First-principles data

formula	space group	case	measured	method	remark	result
Li3NdBi2	P-3m1	(11-20) surface, 4.7 Å film	-	PBEsol+SOC	-	workfunction 3.6 eV
Pt2B	Fddd	neutral Pt self-interstitial (Pt_i), 24-atom cell	-	DFT-LDA	-	electronic density of states near the Fermi level (within about 0.4 eV) 0.379 states/eV per atom
ordered Cd0.75Hg0.25Se0.25Te0.75 (010) surface	Cm	9.1 Å film	-	HSE06 hybrid DFT	-	average nearest-neighbor distance 2.705 Å; distance between the top and bottom atomic planes of the slab 7.479 Å; smallest interatomic separation 2.605 Å
KSnH (100) surface	Ama2	14.0 Å film	-	HSE06 hybrid DFT	-	E_vac − E_VBM 2.9 eV
BeZn3Te4 (100) surface	I-42m	8.9 Å film	-	r2SCAN meta-GGA	-	E_vac − E_VBM 5.6 eV
TiNbMo2N4 (11-20) surface	P-6m2	7.1 Å film	-	vdW-DF-cx	-	calculated VBM–CBM gap 0.0 eV
RbC2N2I3	Pmmn	neutral N-site vacancy (VN), 32-atom cell, from the pure elements	-	HSE06 hybrid DFT	doubtful: it includes the strain energy of another functional's geometry	formation energy 4.0 eV
SrIr2B2	Fddd	-	-	HSE06 hybrid DFT	-	electronic density of states near the Fermi level (within about 0.4 eV) 0.124 states/eV per atom
HgZn3S4	Pm	As substituting for S (site 5 of 8), 1 in 16	-	PBEsol+D3(BJ)	-	calculated electronic gap between occupied and empty levels 0.000 eV
ThPt2Si2	Fmmm	-	-	MS0	-	atomic volume 18 Å³/atom
NaTl2CrCl6 (10-10) surface	P-3m1	6.0 Å film	-	HSE12s	-	CBM depth below vacuum 3.4 eV
Pd8Si2S (110) surface	C2/m	3.8 Å film	-	DFT (PBEsol)	-	calculated VBM–CBM gap 0.0 eV
Ba2FeTaO6	P4/mmm	neutral O vacancy (next to 1 Fe and 1 Ta), 30-atom cell	-	HSE06 hybrid DFT	not the ground state	total magnetic moment per cell 13.22 μ_B; largest single-site spin moment (m_max) 4.051 μ_B
CuBSe2 (010) surface	Pna2_1	3.7 Å film	-	HSE06 hybrid DFT	-	γ_surf 0.2 J m-2
Ba4Sr8Mg3In	I4mm	-	-	HSE06 hybrid DFT	doubtful: it includes the strain energy of another functional's geometry	mixing energy relative to BaSr2Mg and BaSr2In in the P4mm structure -5.519 meV per atom
Ir3InAl2	P4/mmm	neutral N interstitial (N_i), 24-atom cell	-	DFT (PBEsol)	-	electronic density of states near the Fermi level (within about 0.4 eV) 0.283 states/eV per atom
Pt3Ni2Al	Cmmm	-	-	PET-OMat-S (machine-learned potential)	-	ΔEf -0.5 eV per atom
thallous phosphate	P6_3	Ge replacing P (GeP), 1 in 4	-	HSE06 hybrid DFT	-	calculated largest gap near EF 3.253 eV; calculated electronic gap between occupied and empty levels 0.000 eV
TiMoGa	I4mm	-	-	r2SCAN meta-GGA	-	unit cell dimension a 3.298 Å; unit-cell edge length c 8.545 Å
NaYTl2Cl6	R-3	neutral Tl-on-Y antisite (TlY), 40-atom cell, from the pure elements	-	HSE06 hybrid DFT	-	formation energy 7.2 eV
Y2ScZr3N6 (010) surface	C2/m	9.8 Å film	-	HSE06 hybrid DFT	doubtful: it includes the strain energy of another functional's geometry	γ_surf 2.6 J m-2
TaRuCoGa	F-43m	(110) surface, 4.3 Å film	-	HISS	doubtful	workfunction 4.3 eV
ordered Hf0.6Zr0.2Ti0.2N	R3m	B replacing N (BN) (site 2 of 5), 1 in 20	-	r2SCAN+SOC	doubtful: it includes the strain energy of another functional's geometry	ΔE_sub 2.1 eV
Fr2AgSbCl6	Fm-3m	neutral Cl-site vacancy (VCl), 30-atom cell	-	HSE06 hybrid DFT	-	calculated largest gap near EF 1.192 eV; calculated electronic gap between occupied and empty levels 1.192 eV; total magnetic moment per cell 1 μ_B; largest single-site spin moment (m_max) 0.393 μ_B
ordered SbTeSe0.5S0.5	P-1	-	-	r2SCAN meta-GGA	doubtful: this method may have relaxed the cell to another structure than the given one	directionally averaged hole effective mass (harmonic mean) 0.685 m₀; VRH shear modulus G 5.79 GPa; E_VRH 14.80 GPa; frequency of the highest optical mode at Γ in the computed cell 341.0 cm-1
KThCuS3	Cmcm	neutral Th vacancy, 36-atom cell	undoped KThCuS3 (Cmcm): band gap = 2.95 eV (optical measurement)	vdW-DF2	-	calculated largest gap near EF 1.990 eV; calculated electronic gap between occupied and empty levels 0.000 eV
CuAuSn	F-43m	neutral Sn-site vacancy (VSn), 24-atom cell	-	mBEEF	doubtful	electronic density of states near the Fermi level (within about 0.4 eV) 0.370 states/eV per atom
Mg4Rh5Ge (110) surface	P4/mmm	4.3 Å film	-	r2SCAN meta-GGA	-	average nearest-neighbor distance 2.588 Å; distance between the top and bottom atomic planes of the slab 2.785 Å; smallest interatomic separation 2.526 Å
Na3InCl6	R3	neutral Cl self-interstitial (Cl_i), 30-atom cell	-	HSE06 hybrid DFT	-	maximum host-atom displacement 1.273 Å
TiRuCoAl	F-43m	-	-	SevenNet-0 (machine-learned potential)	-	ΔEf -0.8 eV per atom
L12 titanium trialuminide	Pm-3m	Ge replacing Al (GeAl), 1 in 24	-	HSEsol	-	electronic density of states near the Fermi level (within about 0.4 eV) 0.444 states/eV per atom
HfIrCuAl (110) surface	F-43m	6.6 Å film	-	HSE06 hybrid DFT	-	workfunction 4.1 eV